Calculated properties

gallium(III) chloride (C2/m, No. 12) / DFT (LDA) / cell parameter a: 11.783 Å / length of lattice vector b: 6.525 Å / cell length c: 6.750 Å / β angle: 125.87 degrees
α-calcium silicon nitride / optB86b-vdW / V/N: 12.1 Å³ per atom; vs experimental value: volume 12.11 Å³/atom (150 K, diffraction)
jamesonite Pb₄FeSb₆S₁₄ / rev-vdW-DF2 / Fe spin moment: 0.00 μB
ErAu₂ (I4/mmm, No. 139) / r2SCAN+rVV10 / cell parameter a: 3.660 Å / cell length c: 8.900 Å; vs experimental value: a = 3.665, c = 8.932 Å (CaC2 type)
rhombohedral boron carbide, at the r2SCAN geometry / r2SCAN with independent particles and HSE06's gap, at 589 nm / refraction index: 2.90 / birefringence Δn: 0.353; vs experimental value: refractive index 3.19 (at 18500 nm)
rock-salt NaF (Fm-3m) / DFT-r2SCAN / K0: 54 GPa; vs experimental value: bulk modulus 49 GPa (cubic, 293 K, polycrystal average from single-crystal data)
trigonal magnesium bismuthide / revPBE+D3 / formation energy: -0.21 eV per atom; vs experimental value: formation enthalpy -155 kJ/mol (La2O3 type (D5_2), 298 K)
rock-salt lithium chloride / PBE0 / static dielectric constant ε0: 14.2; vs experimental value: static permittivity 11.05 (298 K, at 2 MHz)
Ti3SiC2 (P63/mmc) / r2SCAN+rVV10 / K0: 197 GPa; vs experimental value: bulk modulus 206 GPa (diamond-anvil cell XRD)
MgGa2S4 (C2/c) / HSEsol / formation energy: -1.06 eV per atom
alpha-phosphorus sesquisulfide (Pnma, No. 62) / r2SCAN-L / formation energy: -0.16 eV per atom; vs experimental value: formation enthalpy -37 kcal/mol (298 K)
hexagonal Sc3In (P63/mmc) / r2SCANh / magnetic moment per atom: 0.49 μB per atom; vs experimental value: saturation moment per atom 0.0413 μB
Bi₂Ge₃O₉ (P6₃/m, No. 176) / revTPSS / formation energy: -1.52 eV per atom
LaVI₅O₁₆ (P2₁/c, No. 14), at the r2SCAN geometry / PBE0 / computed VBM–CBM gap: 4.39 eV
Ag₂PdO₂ (Immm, No. 71) / DFT-r2SCAN / V/N: 13.6 Å³ per atom; vs experimental value: volume 13.56 Å³/atom (diffraction)
kyawthuite (BiSbO4) (C2/c) / RPBE / formation energy: -1.16 eV per atom
rock-salt barium monoxide (Fm3̄m, No. 225), at the r2SCAN geometry / r2SCANh / computed direct gap Eg^dir: 3.12 eV; vs experimental value: smallest direct gap 3.98 eV (NaCl type, single crystal, 2 K, direct gap at X point)
Rb₄Ge(P₂S₆)₂ (C2/c, No. 15) / HSEsol / V/N: 27.7 Å³ per atom; vs experimental value: volume 27.35 Å³/atom (293 K, diffraction)
NiO (Fm-3m) / PET-OMATPES (a learned potential that was trained on r2SCAN), at its own relaxed structure and not DFT's / V/N: 9.2 Å³ per atom; vs experimental value: volume 9.08 Å³/atom (diffraction)
BiVO₂(SeO₃)₂ (P2₁/c, No. 14) / r2SCAN+D4 / V/N: 13.6 Å³ per atom; vs experimental value: volume 13.71 Å³/atom (293 K, diffraction)
lithium azide (C2/m, No. 12) / LAK / V/N: 10.7 Å³ per atom
LaCuOS (P4/nmm) / DFT-r2SCAN / formation energy: -2.25 eV per atom
diamond cubic Si (Fd-3m) / AM05 / K0: 92 GPa; vs experimental value: bulk modulus 98.8 GPa (isothermal)
Th₇Rh₃ (P6₃mc, No. 186) / BLYP / cell parameter a: 10.243 Å / cell length c: 6.448 Å; vs experimental value: a = 10.028, c = 6.293 Å (diffraction)
siderite (FeCO3) (R-3c) / HSE06+D3 (remark: D3 may have made this false; in its own antiferromagnetic order) / magnetic moment per atom: 0.00 μB per atom
Sc₅Ga₃ (P6₃/mcm, No. 193) / r2SCAN+rVV10 / formation energy: -0.59 eV per atom; vs experimental value: formation enthalpy -475.2 kJ/mol (powder, 298 K, direct synthesis calorimetry)
YbCd₆ (I23, No. 197) / DFT-PBEsol / V/N: 21.8 Å³ per atom; vs experimental value: volume 22.76 Å³/atom (diffraction)
calcium iodide (P3̄m1, No. 164) / DFT-r2SCAN / cell parameter a: 4.516 Å / cell length c: 7.252 Å; vs experimental value: a = 4.48 Å (CdI2 type)
lacunar spinel AlV₄S₈ (F4̄3m, No. 216) / r2SCAN+rVV10 / cell parameter a: 9.656 Å; vs experimental value: a = 9.656 Å (X-ray powder diffraction)
nickel niobate (Pbcn, No. 60) / BEEF-vdW / formation energy: -2.24 eV per atom
tantalum trichloride (C2/m, No. 12) / DFT-HSE06 / V/N: 27.1 Å³ per atom; vs experimental value: TaCl3 (Fd-3m): volume 41.17 Å³/atom (diffraction)
monoclinic bismuth manganite (C2/c, No. 15) / revPBE / Mn spin moment: 3.38 μB; vs experimental value: BiMnO3 (monoclinic perovskite, C2): ordered moment 3.2 μB (for Mn, 20 K, neutron powder diffraction)